Within HSE06+D3, Cu3PdSbSe5 (space group P2_12_12_1) is found to have a cell volume per atom of 19.9 Å³/atom. Within r2SCAN, Ca2Cu2Te3 (space group C2/m) (spin polarization neglected) is found to have a cell volume per atom of 26.8 Å³/atom. Within r2SCAN, BaZnTi2N4 (space group Ama2) is found to have a cell volume per atom of 16.7 Å³/atom. ScS2 (space group P-1) was studied in r2SCAN+rVV10, where its cell volume per atom equals 19.9 Å³/atom. Sr2RuO5 (space group P4/nmm) was studied in r2SCAN, where its cell volume per atom equals 14.8 Å³/atom. ScNiAg3Bi3 (space group Pmm2) (spin polarization neglected) was studied in r2SCAN+rVV10, where its cell volume per atom equals 22.5 Å³/atom. BiIrO3 (space group C2/c) (spin polarization neglected) was studied in r2SCAN+rVV10, where its cell volume per atom equals 13.6 Å³/atom. BaNiAlSi2 (space group P3m1) was studied in r2SCAN, where its cell volume per atom equals 21.0 Å³/atom. Experimentally, BeF2 (P6222) has a volume of 12.43 Å³/atom (diffraction). BeF2 (space group Ia-3d) was studied in r2SCAN0, where its cell volume per atom equals 12.6 Å³/atom. AuZn2Bi (space group P4/mmm) was studied in r2SCAN+rVV10, where its cell volume per atom equals 19.6 Å³/atom. BaCo2GeO6 (space group Pbcm) was studied in r2SCAN+U, where its cell volume per atom equals 13.0 Å³/atom. Within r2SCAN, InO (space group Fm-3m) (spin polarization neglected) is found to have a cell volume per atom of 16.0 Å³/atom.